Calculated properties

spinel CdSc<sub>2</sub>S<sub>4</sub>
functional: PBEsol
theoretical band-gap energy: 0.79 eV
lab value: optical gap 2.3 eV (spinel, optical absorption)

SnSSe (P6<sub>3</sub>mc), +0.75% biaxial strain in the (0001) plane
functional: PBE0@PBE
theoretical band-gap energy: 1.98 eV
lab value: SnSSe (alloy, P-3m1): band gap 1.59 eV (nanostructure, diffuse reflectance)

InGaSe2 (P-6m2), +1.6% biaxial strain in the (0001) plane, other dimensions held
functional: r²SCAN+D3(BJ)
theoretical band-gap energy: 0.75 eV

HfWO<sub>5</sub> (I4mm)
functional: r²SCAN
theoretical band-gap energy: 1.95 eV

Hf3Nb2S10 (I4/mmm)
functional: SCAN
theoretical band-gap energy: 0.00 eV

CV2 (P-3m1), +2.25% biaxial strain in the (0001) plane, other dimensions held
functional: PBEsol
theoretical band-gap energy: 0.00 eV
lab value: unstrained VC0.5 (alloy, orthorhombic, Pbcn): band gap 0 eV (a metal, no gap)

ordered Hf<sub>0.25</sub>Zr<sub>0.75</sub>O<sub>2</sub> (Cmmm)
functional: PBEsol
theoretical band-gap energy: 3.35 eV

ordered GaP<sub>0.5</sub>Sb<sub>0.5</sub> (P3m1)
functional: PBE+SOC
theoretical band-gap energy: 0.00 eV

LiSiNO (Pca2<sub>1</sub>), -1.2% uniaxial strain along [010]
functional: HSE06@PBE
theoretical band-gap energy: 6.93 eV

InAlGa2O6 (Cm)
functional: r²SCAN0
theoretical band-gap energy: 4.84 eV

8H-zinc sulfide (P6<sub>3</sub>mc)
functional: HSE06@PBE
theoretical band-gap energy: 3.40 eV
lab value: band gap 3.83 eV (8H)

monoclinic Ge₅SSeTe₃ (Cm), +1% [010] uniaxial strain
functional: LDA
theoretical band-gap energy: 0.40 eV

HfSeN<sub>2</sub>S (I-4m2)
functional: PBE
theoretical band-gap energy: 0.00 eV

Co2Au (P63/mmc), at 6 GPa
functional: LDA
theoretical band-gap energy: 0.00 eV

SrGa<sub>2</sub>Se<sub>4</sub> (strontium selenogallate) (Cccm), -1.2% biaxial strain in the (010) plane
functional: PBEsol+D3
theoretical band-gap energy: 1.83 eV

BiSbSe<sub>2</sub>Te (R3m), -0.75% biaxial strain in the (0001) plane
functional: r²SCAN+D3(BJ)
theoretical band-gap energy: 0.83 eV
lab value: unstrained BiSbSe2Te (tetradymite solid solution, R-3m): band gap 0.3 eV (77 K, scanning tunneling spectroscopy)

Ag<sub>5</sub>In<sub>3</sub>Sb<sub>4</sub> (Pmm2), +0.8% biaxial strain in the (001) plane
functional: revPBE
theoretical band-gap energy: 0.00 eV

WMoS2Se2 (P3m1), +1% uniaxial strain along [11-20]
functional: PBEsol
theoretical band-gap energy: 0.67 eV
lab value: WMoS2Se2 (alloy, P63/mmc): optical gap 1.74 eV (nanostructure, UV-Vis absorbance)

ordered PbS<sub>0.5</sub>Se<sub>0.5</sub> (P4/mmm)
functional: PBEsol
theoretical band-gap energy: 0.33 eV
lab value: PbS0.5Se0.5 (alloy, Fm-3m): band gap 0.33 eV (300 K)

Sn<sub>2</sub>Ge<sub>2</sub>SSe<sub>3</sub> (Pm), at 4 GPa
functional: PBEsol0
theoretical band-gap energy: 1.32 eV

ordered WSe<sub>1.5</sub>S<sub>0.5</sub>, sheet
functional: GFN1-xTB (tight binding)
theoretical band-gap energy: 2.08 eV

GaAl2N3 (Cm), Cm order with 44% unlike pairs
functional: PBEsol
theoretical band-gap energy: 3.12 eV
lab value: GaAl2N3 (alloy, P63mc): band gap 4.87 eV (film, optical transmittance and reflectance)

ordered Al<sub>0.5</sub>In<sub>0.5</sub>Sb (P3m1)
functional: HSEsol
theoretical band-gap energy: 0.00 eV

Mg<sub>6</sub>CdZnO<sub>8</sub> (C2/m), +2.25% uniaxial strain along [100]
functional: PBE0@PBE
theoretical band-gap energy: 4.68 eV